Computed values

compound & symmetry & system & functional & remark & atomic volume [Å³/atom] & experiment \\
\hline
beta-BiI & C2/m & +3% uniaxial strain along [100] & DFT (LDA) & - & 38.8 & unstrained BiI (C2/m): volume 39.78 Å³/atom (diffraction) \\
rhombohedral AlIn6P5As2 & R3m & (0001) in-plane biaxial strain of +3% & rVV10 & - & 28.0 & - \\
trigonal Zn2CdSSe2 & P3m1 & under an applied pressure of 1.5 GPa & SevenNet-0 (machine-learned potential) & - & 23.8 & - \\
orthorhombic AgPtTa3W3 & Pmmm & (001) in-plane biaxial strain of -2.25% & EAM (force field) & doubtful: it relaxed to a cell whose proportions differ from the given one's by over 8% & 16.7 & - \\
monoclinic Al2GaBP4 & Cm & - & MACE-MPA-0 (machine-learned potential) & - & 18.3 & - \\
rhombohedral In2PSb & R3m & - & PET-MAD-S 1.6+D3(BJ) (machine-learned potential) & - & 29.6 & - \\
trigonal Mn5Nb5Si6 & P31m & under an applied pressure of 6 GPa & PET-OMat-S (machine-learned potential) & - & 14.0 & - \\
rhombohedral Cd2SeTe & R-3m & - & DFT-PBEsol & - & 24.6 & - \\
cubic Ni4Co2W6B & Fd-3m & - & DFT-PBE & - & 12.6 & - \\
hexagonal Pd6Ge2Si & P-6 & - & SCAN & - & 14.6 & - \\
orthorhombic PdTiSi2 & Pmc21 & (001) in-plane biaxial strain of +3% & PET-OMat-S (machine-learned potential) & - & 15.2 & - \\
ScNbO4 & P-4m2 & at 8 GPa & SCAN & - & 10.3 & - \\
orthorhombic Li5PS4Cl2 & Amm2 & - & PET-MAD-S 1.6+D3(BJ) (machine-learned potential) & - & 17.9 & - \\
triclinic Y2LiNaS4 & P1 & P1 atomic arrangement & MACE-MPA-0+D3(BJ) (machine-learned potential) & - & 20.6 & - \\
In2NbSbO8 & Cm & - & MACE-MPA-0 (machine-learned potential) & - & 14.8 & - \\
monoclinic Pb3Mn2O8 & C2 & - & PBE+U & - & 16.1 & - \\
orthorhombic SnZrSr2O6 & Amm2 & - & DFT-PBEsol & - & 13.8 & - \\
orthorhombic Ta2LiRbO6 & Pmm2 & - & DFT (LDA) & - & 12.5 & - \\
cubic Sn2Bi2O7 & - & - & MACE-MPA-0 (machine-learned potential) & - & 14.0 & - \\
LaAgO3 & Pm-3m & at 5 GPa & SevenNet-l3i5 (machine-learned potential) & - & 13.5 & - \\
tetragonal Al2Ga & I4/mmm & - & PET-OMat-S (machine-learned potential) & - & 17.0 & - \\
rhombohedral Co4RuSi10 & R-3m & - & GFN1-xTB (tight binding) & - & 14.3 & - \\
CdZn4Te5 & I-4m2 & +1.5% biaxial strain in the (001) plane & DFT (LDA) & - & 29.2 & - \\
AlTaO4 & Pbcn & -1% uniaxial strain along [010] & PET-OMat-S (machine-learned potential) & - & 10.2 & unstrained AlTaO4 (Pbcn): volume 10.06 Å³/atom (diffraction) \\